First-principles data

formula	space group	case	theory	remark	result	experiment
WMoS3Se	P3m1	substitutional niobium impurity at the molybdenum site (Nb_Mo), 1 in 4	PBE+D3(BJ)	-	lattice parameter along the a axis 3.206 Å; cell length c 12.14 Å; doped-site bond distance d_avg, averaged over the 6 nearest neighbours 2.487 Å; per-atom volume change ΔV/V_0 0.483 %	-
Ga4AlAs4Sb	Cm	-	MACE-MPA-0 (machine-learned potential)	without LO-TO splitting	highest optical phonon frequency at Γ 329 1/cm	-
VPBr	P3m1	-	LDA	-	mean density of states in a window of roughly ±0.2 eV centred on E_F 0.795 states/eV per atom; Fermi-surface average of v_F 1.611 10⁵ m/s; spin polarization P close to the Fermi level 70.24 %; highest spin moment of any atom 0.872 μ_B	-
SrH2(110) surface	Fm-3m	10.4 Å film	HSE06@PBE	-	calculated bandgap 2.41 eV	-
In5GaAl2As8	Pm	-	PBEsol	-	mean bond length at the Ga site for 4-fold coordination 2.482 Å; mean bond length at the In site for 4-fold coordination 2.622 Å	-
CsAuO	I4/mmm	-	r2SCAN+rVV10	-	average volume per atom 26.0 Å³ per atom	volume 26.54 Å³/atom (diffraction)
Li2Zn2AsP	P-4m2	-	BLYP	-	B_0 50 GPa	-
In2GaAl3Te6	-	2D sheet	revPBE	doubtful	VBM depth below vacuum 5.05 eV	-
Ni2Ge	Pnma	-	SevenNet-0 (machine-learned potential)	-	formation enthalpy -0.33 eV per atom	formation enthalpy -110.1 kJ/mol
YTi2Ga4	I4/mmm	neutral gallium-site vacancy (V_Ga), 28-atom cell	r2SCAN+rVV10	-	mean density of states in a window of roughly ±0.4 eV centred on E_F 0.728 states/eV per atom	-
C49 TiSi2(001) surface	-	3.5 Å film	PW91	doubtful: it includes the strain energy of another functional's geometry	γ_surf 1.63 J/m²	-
Cs2SeBr6	Fm-3m	(111) surface, 6.2 Å film	PBEsol	-	γ_surf 0.07 J/m²	-
Ni3AgZn4(010) surface	Cmmm	6.0 Å film	LDA	-	mean density of states in a window of roughly ±0.2 eV centred on E_F 0.526 states/eV per atom	-
RbK5Cl6	C2/m	-	PBEsol	-	average volume per atom 30.9 Å³ per atom	-
TaIn3	Fm-3m	-	PBE	doubtful: the cell and its end members may not have kept one structure	enthalpy of mixing ΔH_mix with respect to pure Im-3m tantalum and Im-3m indium 666.4 meV per atom	-
TiO2	P3121	-	SevenNet-l3i5+D3(BJ) (machine-learned potential)	-	average volume per atom 17.0 Å³ per atom	TiO2 (P42/mnm): volume 10.39 Å³/atom (300 K, diffraction)